Simulation summary

Co₄AlLiSe₈ in F-43m, No. 216 | PET-OMat-S (machine-learned potential) (remark: without LO-TO splitting) | highest phonon wavenumber at q = 0 (without LO–TO splitting) 326 1/cm
Cu₂EuSb₂ in P4/nmm, No. 129 | PBE+U | V/N 23 Å^3/atom
NbVK₂O₆ in Pm, No. 6 | DFT (PBEsol) | V/N 14 Å^3/atom
tin(II) chloride, two-dimensional (2D) nanosheet, on the lattice of PbCl2 | HSE06@PBE | EA 4.2 eV
PtSnS₂Se₂, two-dimensional (2D) nanosheet, +0.5% uniaxial strain in its plane, at right angles to a shortest lattice vector | GLLB-SC | calculated E_g^dir 1.972 eV
Al₂InP₃ in Pmm2, No. 25, +2% uniaxial strain along [010] | DFT (r2SCAN) | V/N 22 Å^3/atom
CrAgF₃ in I4/mcm, No. 140, no spin | DFT (PBE) (remark: doubtful: it includes the strain energy of another functional's geometry) | E − E(FM start) 1979 meV per Cr atom
Al₂GaSb₃ in P3m1, No. 156 | SevenNet-0+D3(BJ) (machine-learned potential) | lowest zone-center optical phonon frequency (negative if imaginary) 44.66 1/cm
ZnHgSTe in Pmm2, No. 25, +1.6% biaxial strain in the (001) plane | DFT (PBE) | lowest zone-center optical phonon frequency (negative if imaginary) 33.29 1/cm
fcc platinum | DFT (PBEsol) | bulk modulus B_0 290 GPa [experiment: bulk modulus 288.4 GPa (extrapolated to 0 K)]
Al₄W in Cm, No. 8, -1% biaxial strain in the (010) plane | DFT (PBE) (remark: doubtful) | DOS within ~0.4 eV of E_F 0.282 states/eV per atom
Mg2Sn3O8 in P63mc | DFT (PBE) | E_f -1.9 eV atom⁻¹
Zn₂Hg₂CdS₅ in Imm2, No. 44, +1.5% biaxial strain in the (010) plane | PBE+D3 | calculated E_g^dir 0.650 eV
AgRbF₃ in Pm-3m, No. 221, +1% uniaxial strain along [111] | DFT-LDA (remark: without LO-TO splitting) | highest phonon wavenumber at q = 0 (without LO–TO splitting) 477 1/cm [experiment: unstrained AgRbF3 (tetragonal distorted perovskite, I4/mcm): highest zone-centre phonon 477 cm⁻¹ (powder, 300 K, Raman)]
AlSc₃N₄ in Cmmm, No. 65 | DFT (PBE) | cell length a 6.233 Å | b lattice parameter 8.892 Å | unit cell dimension c 3.127 Å | theoretical density 4.176 g cm⁻³ | average distance from each atom to its closest neighbor 2.187 Å
Sn₂Cu₅Ag in Pmm2, No. 25, +0.8% biaxial strain in the (001) plane | DFT (r2SCAN) | DOS within ~0.2 eV of E_F 0.234 states/eV per atom | half-trace of the in-plane stress tensor (compression negative) 1.260 GPa
tin antimonide in P4/mmm, No. 123 | DFT (PBE) | cell length a 4.385 Å | unit cell dimension c 9.272 Å | theoretical density 6.719 g cm⁻³ | average distance from each atom to its closest neighbor 3.089 Å [experiment: SnSb (phase not stated): density 6.94 g/cm³]
NiPtMn₂ in P4/mmm, No. 123 | DFT-LDA (remark: not the ground state; doubtful: it includes the strain energy of another functional's geometry) | E_f 0.1 eV atom⁻¹
SnGe in P63mc, +1.2% uniaxial strain along [0001] | DFT (PBE) | DOS within ~0.2 eV of E_F 0.040 states/eV per atom
B2 caesium bromide, at 1 GPa | DFT (r2SCAN) | V/N 38 Å^3/atom
InAuO₃ in C2/c, No. 15, -1% biaxial strain in the (010) plane | DFT (PBE) | strain along the (010) plane normal 0.431 %
NiW in P4/mmm, No. 123, -2.4% biaxial strain in the (001) plane | DFT (PBEsol) (remark: doubtful: the average over energy may be far from the value at the Fermi level itself, and can even change the other way) | DOS within ~0.2 eV of E_F 1.020 states/eV per atom
MoW₃Se₆Te₂ in Pmm2, No. 25, +2% uniaxial strain along [001] | DFT (r2SCAN) | calculated E_g^dir 0.894 eV
AlGaAsP in Pmm2, No. 25, at 1.5 GPa | DFT (PBE) | calculated energy gap 1.2 eV